Calculated properties

Task: estimate the r2SCAN result for DyCoSi3 (I4mm).
Answer: magnetic moment per atom 0.95 μ_B/atom

Q: What does HSE06+D3(BJ) give for V3MoS5Se3 (P3m1)?
A: The magnetic moment per atom is 0.25 μ_B/atom.

Q: What does r2SCAN give for Sr2MnWO6 (I4/m) (remark: not the ground state)?
A: The magnetic moment per atom is 0.50 μ_B/atom.

Q: What does LDA give for Ca3FeCu2O6 (C2/m)?
A: The magnetic moment per atom is 0.28 μ_B/atom.

Q: What does r2SCAN+rVV10 give for Co2Si (Fm-3m) (ε_biax = +1% in the (001) plane) (remark: doubtful)?
A: The magnetic moment per atom is 0.32 μ_B/atom.

Q: What does PBEsol give for MgNiO2 (Pmmm) (-4.5% uniaxial strain along [001], other dimensions held)?
A: The magnetic moment per atom is 0.00 μ_B/atom.

Task: estimate the PBEsol result for AgMn2TlTe4 (I-42m).
Answer: magnetic moment per atom 0.00 μ_B/atom

Q: What does vdW-DF-cx give for Y2Co2RhPb (C2/m)?
A: The magnetic moment per atom is 0.12 μ_B/atom.

Q: What does HSE06 give for ordered NdP0.5Sb0.5 (P4/mmm) (in the unit cell of La2PSb)?
A: The magnetic moment per atom is 1.50 μ_B/atom.

Task: estimate the r2SCAN result for MnSc2O (R3m).
Answer: magnetic moment per atom 0.59 μ_B/atom

Task: estimate the LDA result for TiZn (P4/mmm).
Answer: magnetic moment per atom 0.00 μ_B/atom

Task: estimate the r2SCAN result for VCu3 (I4/mmm) (in the unit cell of VNi3).
Answer: magnetic moment per atom 0.49 μ_B/atom

Q: What does PBEsol give for Mg2V3O8 (P63mc)?
A: The magnetic moment per atom is 0.23 μ_B/atom.

Task: estimate the BEEF-vdW result for TiAgCu (I4mm).
Answer: magnetic moment per atom 0.18 μ_B/atom

Q: What does PBEsol give for Eu2O2S (P-3m1)?
A: The magnetic moment per atom is 2.40 μ_B/atom.

Task: estimate the r2SCAN result for Fe3Ag3O4 (R-3m) (in the unit cell of Ag3Au3O4).
Answer: magnetic moment per atom 1.10 μ_B/atom

Task: estimate the PBEsol result for NdPt2 (Fd-3m).
Answer: magnetic moment per atom 1.10 μ_B/atom
When NdPt2 (Fd-3m) is measured, the saturation moment per atom is 0.703 μB.

Q: What does PBEsol+SOC give for MgMnNi4Au2N2 (I4/mmm) (remark: not the ground state)?
A: The magnetic moment per atom is 0.36 μ_B/atom.

Task: estimate the PBEsol result for NiZrO3 (R-3) (+0.5% biaxial strain in the (10-10) plane).
Answer: magnetic moment per atom 0.40 μ_B/atom

Task: estimate the r2SCAN result for TiAg5 (P4/mmm) (on the lattice of HfAg5).
Answer: magnetic moment per atom 0.22 μ_B/atom

Q: What does HSE06 give for ilmenite NiTiO3 (R-3) (uniaxial strain ∥ [0001]: -1%) (remark: not the ground state)?
A: The magnetic moment per atom is 0.40 μ_B/atom.
Experiment gives unstrained NiTiO3 (R-3) a saturation moment per atom of 0.446 μB (in a saturating field, 1.5 K, pulsed-field magnetisation).

Q: What does r2SCAN give for LiSrCuCl3F3 (P1) (remark: not the ground state)?
A: The magnetic moment per atom is 0.22 μ_B/atom.

Q: What does r2SCAN give for Ni8N (Fm-3m)?
A: The magnetic moment per atom is 0.40 μ_B/atom.

Q: What does PBEsol give for tetragonal copper nitroprusside (FeCuC5N6O)?
A: The magnetic moment per atom is 0.07 μ_B/atom.